DFT results

[r2SCAN meta-GGA] AuNNi3 in Pm-3m: bulk modulus = 223 GPa
[r2SCAN meta-GGA] CaO6ScTiY in Pc: bulk modulus = 183 GPa
[r2SCAN meta-GGA] marcasite-type As2Os: bulk modulus = 181 GPa
[r2SCAN meta-GGA] Al3GaMnRh2 in R3m: bulk modulus = 151 GPa
[r2SCAN meta-GGA] AgHgPd2 in Amm2: bulk modulus = 134 GPa
[r2SCAN meta-GGA] HoPt in Cmcm: bulk modulus = 116 GPa
[r2SCAN meta-GGA] Ti5AlBi3 in P63/mcm: bulk modulus = 106 GPa
[r2SCAN meta-GGA] Al3LiSe14Y6 in P3: bulk modulus = 54 GPa
[r2SCAN meta-GGA] Cu2InTh in Fm-3m: bulk modulus = 103 GPa
[r²SCAN+U] Co15V(TeO3)8F16 in P1: bulk modulus = 81 GPa
[r2SCAN meta-GGA] BaSc4Te8Y in P2/m: bulk modulus = 35 GPa
[r2SCAN meta-GGA] cubic lanthanum aluminate: bulk modulus = 212 GPa; vs experimental value: LaAlO3 (rhombohedral perovskite, R-3c): bulk modulus 177 GPa (XRD)
[r2SCAN meta-GGA] Ga6PtRb in P4/mmm: bulk modulus = 62 GPa
[r²SCAN+rVV10] BO3Tl in Pnma: bulk modulus = 138 GPa
[r2SCAN meta-GGA] Cd4Ge3P8Si in P-4: bulk modulus = 76 GPa
[r2SCAN meta-GGA] Ir2W in Pbcm: bulk modulus = 363 GPa
[r2SCAN meta-GGA] CaCo7Si3 in I4/mmm: bulk modulus = 148 GPa
[r²SCAN+rVV10] Zr4Se7S in P3m1: bulk modulus = 34 GPa
[r2SCAN meta-GGA] As4C6Hf9 in P-3m1: bulk modulus = 187 GPa
[r2SCAN meta-GGA] AlCa2LiMg2N4 in C2/m: bulk modulus = 115 GPa
[r2SCAN meta-GGA] AlLa4N3 in I4mm: bulk modulus = 91 GPa
[r²SCAN+U] CuO3Ta in R-3c: bulk modulus = 225 GPa
[r2SCAN meta-GGA] monoclinic ferric arsenate: bulk modulus = 82 GPa
[r2SCAN meta-GGA] Al14Mg3O24 in P-3m1: bulk modulus = 188 GPa